DFT results

Li2Mn9O19 [C2/m]
functional: r2SCAN meta-GGA
net spin moment: 0.90 μB/atom

La2Au4ZnGe [R-3m]
functional: SevenNet-l3i5 (machine-learned potential)
mean atomic volume: 22.8 Å3/atom

Mo3Ru6Ni [P3m1], +1.5% strain along [1-100], no Poisson relaxation
functional: PET-OMat-S (machine-learned potential)
strain-induced change in total energy: 3.632 meV per atom
uniaxial stress σ (positive in tension): 5.537 GPa

In6P5As [C222]
functional: SevenNet-0 (machine-learned potential)
formation energy from the elements: -0.22 eV atom⁻¹

Tl3AsSe2S [Cm], (001)-plane biaxial strain: +2.25%, cell clamped out of plane
functional: PET-OMat-S (machine-learned potential)
strain-induced change in total energy: 1.717 meV per atom
mean biaxial stress (tension positive): 0.356 GPa

IrCo2 [I4/mcm]
functional: DFT (PBEsol)
unit cell dimension a: 5.613 Å
c-axis lattice parameter: 4.947 Å
density: 13.21 g/cm³
average nearest-neighbor distance: 2.299 Å

CdB4Sn [Pmmm]
functional: DFT-LDA
remark: doubtful: it includes the strain energy of another functional's geometry
formation energy from the elements: 0.58 eV atom⁻¹

PtFe [R-3m], strained +4.5% in shear between [0001] and [1-100]
functional: DFT-LDA
average DOS within approximately ±0.2 eV of the Fermi level: 0.852 states/eV per atom
average Fermi velocity: 4.162 10⁵ m/s
spin polarisation in the vicinity of the Fermi level: -32.57 %
maximum spin magnetic moment on a single atom: 2.714 Bohr magnetons
strain-induced change in total energy: 7.403 meV per atom
shearing stress: 3.822 GPa
measured: unstrained PtFe (CuAuI type, P4/mmm): ordered moment = 2.8 μB (for Fe, 300 K, ordered, moment parallel to c, neutron diffraction)

ordered In0.75Al0.25N [Pm], uniaxially strained by +1% along [100]
functional: mBJ
reciprocal of the direction-averaged inverse hole effective mass: 0.470 m_0

Fe2Co2Ni [R3m]
functional: DFT (PBEsol)
remark: doubtful
average DOS within approximately ±0.2 eV of the Fermi level: 1.084 states/eV per atom

Pb4C3Ge [P-4m2], (001) biaxial strain, ε = -1.5%
functional: DFT (PBEsol)
mean biaxial stress (tension positive): -1.372 GPa

Mo2ReS5Se, ultrathin sheet
functional: DFT (PBE)
remark: doubtful
average DOS within approximately ±0.2 eV of the Fermi level: 0.462 states/eV per atom

PbTi2SnSe6 [P4/mmm]
functional: DFT (PBEsol)
mean atomic volume: 23.9 Å3/atom

Pb2P2O7 (lead(II) pyrophosphate) [P2_1/c], (001) biaxial strain, ε = +1.5%
functional: MACE-MPA-0 (machine-learned potential)
strain-induced change in total energy: 1.174 meV per atom
mean biaxial stress (tension positive): 0.714 GPa

Ga5Cl9 [R-3c], pressurized to 6 GPa
functional: DFT (PBEsol)
mean atomic volume: 19.7 Å3/atom

TiNbCSi [R3m]
functional: DFT (PBE)
average DOS within approximately ±0.2 eV of the Fermi level: 0.624 states/eV per atom
average Fermi velocity: 3.895 10⁵ m/s

ordered NiZnP0.5As0.5 [P4mm]
functional: DFT (PBE)
average DOS within approximately ±0.2 eV of the Fermi level: 0.453 states/eV per atom

Rb2WI6 [Fm-3m]
functional: rev-vdW-DF2
average DOS within approximately ±0.2 eV of the Fermi level: 1.038 states/eV per atom

HfSiO4 (hafnium orthosilicate) [Cmmm]
functional: DFT (PBE)
remark: without LO-TO splitting
top zone-centre optical mode: 832 cm⁻¹
measured: HfSiO4 (I41/amd): highest zone-centre phonon = 1022 cm⁻¹ (powder, Raman spectroscopy)

GeHfO4 [P-6m2]
functional: MACE-MPA-0 (machine-learned potential)
lowest zone-center optical phonon frequency (negative if imaginary): -114.9 cm⁻¹

NiAs2 (nickel diarsenide) [C2/c]
functional: GW (G0W0@PBEsol)
theoretical electronic band gap: 0.47 eV
measured: NiAs2 (β, rammelsbergite, marcasite type, Pnnm): band gap = 0.05 eV (ceramic, thermal gap, approximate, from data at 400-500 K, resistivity vs temperature)

Al6Sb5As [Pm]
functional: PET-OMAD-S (machine-learned potential)
VRH shear modulus G: 29.42 GPa
polycrystalline Young's modulus (Hill): 74.57 GPa

Zn2HfSnO6 [R3], (11-20) biaxial strain, ε = -2.4%
functional: DFT (PBEsol)
remark: doubtful
reciprocal of the direction-averaged inverse hole effective mass: 4.347 m_0

half-Heusler titanium cobalt antimonide, (111)-plane biaxial strain: +2.4%, cell clamped out of plane
functional: GW (G0W0@PBE)
theoretical electronic band gap: 1.29 eV

Ba2CoMoO6 [Fm-3m]
functional: DFT (PBEsol)
average DOS within approximately ±0.2 eV of the Fermi level: 0.454 states/eV per atom
spin polarisation in the vicinity of the Fermi level: -100 %
maximum spin magnetic moment on a single atom: 2.579 Bohr magnetons
measured: ordered moment = 2 μB (for Co, 4 K, neutron diffraction)

rutile MgF2 [P42/mnm], -1.5% biaxial strain in the (001) plane
functional: PET-MAD-S 1.6 (machine-learned potential)
strain-induced change in total energy: 3.104 meV per atom
mean biaxial stress (tension positive): -3.128 GPa

Mg3Zn3TeS2Se3 [P31m]
functional: DFT-LDA
formation energy from the elements: -0.92 eV atom⁻¹

KNaGeAs2 [Ima2], (001) biaxial strain, ε = -1.5%
functional: DFT (PBE)
mean atomic volume: 28.7 Å3/atom

W3GeSi5 [Cm], +3% strain along [010], no Poisson relaxation
functional: DFT (PBE)
remark: doubtful
average DOS within approximately ±0.2 eV of the Fermi level: 0.108 states/eV per atom

ordered In0.4Sc0.2Al0.4N [R3m]
functional: DFT-LDA
reciprocal of the direction-averaged inverse hole effective mass: 0.676 m_0

CdF2 (cadmium(II) fluoride) [P-3m1]
functional: SevenNet-l3i5+D3(BJ) (machine-learned potential)
formation energy from the elements: -2.19 eV atom⁻¹
measured: CdF2 (Fm-3m): formation enthalpy = -690 kJ/mol (298 K)

SnHgSeTe [R3m]
functional: PBE+D3(BJ)
formation energy from the elements: -0.09 eV atom⁻¹